Simulation summary

KHS (P21/m)
functional: PBEsol
a-axis length: 4.279 Å
b lattice parameter: 4.870 Å
lattice constant c: 6.498 Å
crystal density: 1.806 g/cm^3
average nearest-neighbor distance ⟨d_NN⟩: 1.874 Å
cell angle beta (conventional cell): 101.5 degrees
experimental value: a = 4.306, b = 4.91, c = 6.538 Å (4 K, neutron powder diffraction, on the paper's own axes); KHS (B22, R-3m): density = 1.71 g/cm³

PtPdSi2 (Pmc21), Ga substituting for Pt, 1 in 8
functional: PBEsol
a-axis length: 3.547 Å
b lattice parameter: 5.991 Å
lattice constant c: 5.571 Å
⟨d⟩ from the doped site to its 10 NNs: 2.677 Å
per-atom volume change ΔV/V_0: 0.612 %

In2TeSe (Cm, monoclinic)
functional: PBE+D3(BJ)
a-axis length: 17.31 Å
b lattice parameter: 4.186 Å
lattice constant c: 12.84 Å
crystal density: 5.590 g/cm^3
average nearest-neighbor distance ⟨d_NN⟩: 2.726 Å
cell angle beta (conventional cell): 123.3 degrees

SiGe (P3m1), Bi substituting for Ge, 1 in 18
functional: PBEsol
a-axis length: 3.955 Å
lattice constant c: 6.449 Å
⟨d⟩ from the doped site to its 4 NNs: 2.649 Å
per-atom volume change ΔV/V_0: 1.982 %

SnMgTiTe4 (R3m, rhombohedral)
functional: rVV10
a-axis length: 4.177 Å
lattice constant c: 42.39 Å
crystal density: 5.454 g/cm^3
average nearest-neighbor distance ⟨d_NN⟩: 2.876 Å
average interlayer spacing: 14.13 Å

AgAl4 (P-6m2, hexagonal), Ga incorporated on the Al sublattice (site 3 of 5), 1/32 substitution
functional: PBEsol
a-axis length: 2.882 Å
lattice constant c: 22.74 Å
⟨d⟩ from the doped site to its 12 NNs: 2.863 Å
per-atom volume change ΔV/V_0: 0.150 %

cubic AlP, Ge incorporated on the P sublattice, 1/16 substitution
functional: PBEsol
a-axis length: 5.488 Å
⟨d⟩ from the doped site to its 4 NNs: 2.435 Å
per-atom volume change ΔV/V_0: 0.958 %

CdMgBr2I2 (Pmm2, orthorhombic), Te incorporated on the Br sublattice (next to 2 Cd), 12.5% Te doping
functional: PBE+D3(BJ)
a-axis length: 4.197 Å
b lattice parameter: 4.271 Å
lattice constant c: 12.06 Å
⟨d⟩ from the doped site to its 2 NNs: 2.761 Å
per-atom volume change ΔV/V_0: 0.669 %

Se (P3121, trigonal), (0001) biaxial strain, ε_∥ = -0.8%
functional: PBE
a-axis length: 4.029 Å
lattice constant c: 5.280 Å
experimental value: unstrained Se (hexagonal A8, P3121): a = 4.366, c = 4.954 Å

LaHg2 (P6/mmm, hexagonal), (0001) biaxial strain, ε_∥ = -1%
functional: PBEsol
a-axis length: 4.946 Å
lattice constant c: 3.564 Å
experimental value: unstrained LaHg2 (P6/mmm): a = 4.958, c = 3.64 Å (diffraction)

TiNiSi4 (P4/mmm, tetragonal), Pt incorporated on the Ni sublattice, 1/4 substitution
functional: r2SCAN
a-axis length: 3.570 Å
lattice constant c: 7.024 Å
⟨d⟩ from the doped site to its 8 NNs: 2.460 Å
per-atom volume change ΔV/V_0: 2.445 %

NaLiNb2O6 (R3, rhombohedral), Ba incorporated on the Na sublattice, 1/4 substitution
functional: PBEsol
a-axis length: 5.456 Å
lattice constant c: 13.84 Å
⟨d⟩ from the doped site to its 6 NNs: 2.648 Å
per-atom volume change ΔV/V_0: 4.536 %

PdNiGeSi (P21/m, monoclinic)
functional: PBEsol
a-axis length: 5.410 Å
b lattice parameter: 3.428 Å
lattice constant c: 5.989 Å
crystal density: 7.948 g/cm^3
average nearest-neighbor distance ⟨d_NN⟩: 2.359 Å
cell angle beta (conventional cell): 90.35 degrees

GaAl3N3P (P3m1, trigonal)
functional: PBE
a-axis length: 3.300 Å
lattice constant c: 10.88 Å

KO3Cl phase II (R3m), Rb substituting for K, 1 in 7
functional: PBEsol
a-axis length: 5.755 Å
lattice constant c: 8.569 Å
⟨d⟩ from the doped site to its 9 NNs: 3.011 Å
per-atom volume change ΔV/V_0: 1.083 %

Ga2NP (R3m), C substituting for P, 1 in 7
functional: PBEsol
a-axis length: 3.450 Å
lattice constant c: 17.31 Å
⟨d⟩ from the doped site to its 4 NNs: 1.965 Å
per-atom volume change ΔV/V_0: -4.305 %

Si3CGe2 (I-4m2, tetragonal), Al incorporated on the Si sublattice (next to 4 Ge), 16.7% Al doping
functional: PBEsol
a-axis length: 3.560 Å
lattice constant c: 16.36 Å
⟨d⟩ from the doped site to its 4 NNs: 2.398 Å
per-atom volume change ΔV/V_0: 1.016 %

PtSeTe (P3m1, trigonal)
functional: PBE+D3(BJ)
a-axis length: 3.927 Å
lattice constant c: 14.77 Å
crystal density: 10.15 g/cm^3
average nearest-neighbor distance ⟨d_NN⟩: 2.610 Å
average interlayer spacing: 14.77 Å

LiCu2F5 (Cmcm, orthorhombic)
functional: PBEsol
a-axis length: 3.831 Å
b lattice parameter: 10.29 Å
lattice constant c: 9.723 Å
crystal density: 3.968 g/cm^3
average nearest-neighbor distance ⟨d_NN⟩: 1.912 Å
minimum interatomic distance: 1.880 Å

cubic BaZrO3 (Pm-3m), Fe substituting for Zr, 25% Fe
functional: PBE
a-axis length: 4.167 Å
⟨d⟩ from the doped site to its 6 NNs: 2.023 Å
per-atom volume change ΔV/V_0: -4.274 %

Ge5Si7 (P1)
functional: PBEsol
a-axis length: 3.915 Å
b lattice parameter: 6.785 Å
lattice constant c: 10.35 Å

GaSb
functional: PBEsol
a-axis length: 6.112 Å
experimental value: a = 6.095 Å (diamond-like)

SnSi2 (P3m1, trigonal), Al incorporated on the Si sublattice (site 6 of 8), 1/32 substitution
functional: PBEsol
a-axis length: 4.086 Å
lattice constant c: 20.39 Å
⟨d⟩ from the doped site to its 4 NNs: 2.480 Å
per-atom volume change ΔV/V_0: 0.342 %

TiSiN2O (Cc, monoclinic), Al incorporated on the Si sublattice, 1/6 substitution
functional: PBEsol
a-axis length: 9.603 Å
b lattice parameter: 5.818 Å
lattice constant c: 5.133 Å
⟨d⟩ from the doped site to its 4 NNs: 1.833 Å
per-atom volume change ΔV/V_0: 1.765 %

SnSi7C8 (Cm, monoclinic), N incorporated on the C sublattice (site 5 of 8), 6.25% N doping
functional: r2SCAN
a-axis length: 21.20 Å
b lattice parameter: 3.135 Å
lattice constant c: 5.446 Å
⟨d⟩ from the doped site to its 4 NNs: 1.980 Å
per-atom volume change ΔV/V_0: -0.315 %

Nb3Al8 (C2/m, monoclinic), Ge incorporated on the Al sublattice (site 2 of 4), 1/24 substitution
functional: PBE
a-axis length: 9.537 Å
b lattice parameter: 3.819 Å
lattice constant c: 10.03 Å
⟨d⟩ from the doped site to its 12 NNs: 2.845 Å
per-atom volume change ΔV/V_0: 0.046 %

Ag5CdSn2 (Pmm2, orthorhombic), Zn incorporated on the Cd sublattice, 1/4 substitution
functional: PBEsol
a-axis length: 4.737 Å
b lattice parameter: 6.004 Å
lattice constant c: 5.229 Å
⟨d⟩ from the doped site to its 12 NNs: 2.956 Å
per-atom volume change ΔV/V_0: -0.985 %

GeSi7 (Pm)
functional: PBE
a-axis length: 6.401 Å
b lattice parameter: 3.873 Å
lattice constant c: 6.708 Å

Ge2Sb2Te5 (Cm)
functional: PBEsol
a-axis length: 13.34 Å
b lattice parameter: 5.980 Å
lattice constant c: 9.418 Å
crystal density: 6.364 g/cm^3
average nearest-neighbor distance ⟨d_NN⟩: 2.847 Å
cell angle beta (conventional cell): 134.5 degrees
experimental value: Ge2Sb2Te5 (trigonal, P-3m1): density = 6.441 g/cm³ (X-ray density)

Mo4SSeTe6 (P3m1, trigonal)
functional: rev-vdW-DF2
a-axis length: 3.457 Å
lattice constant c: 27.44 Å

sinoite (Si2N2O), Ge incorporated on the N sublattice, 1/16 substitution
functional: PBE
a-axis length: 9.006 Å
b lattice parameter: 5.584 Å
lattice constant c: 4.972 Å
⟨d⟩ from the doped site to its 3 NNs: 2.239 Å
per-atom volume change ΔV/V_0: 2.622 %

Ga2AlN3 (Cm, monoclinic), S incorporated on the N sublattice (site 5 of 6), 8.33% S doping
functional: PBE
a-axis length: 12.03 Å
b lattice parameter: 3.244 Å
lattice constant c: 7.735 Å
⟨d⟩ from the doped site to its 4 NNs: 2.296 Å
per-atom volume change ΔV/V_0: 6.541 %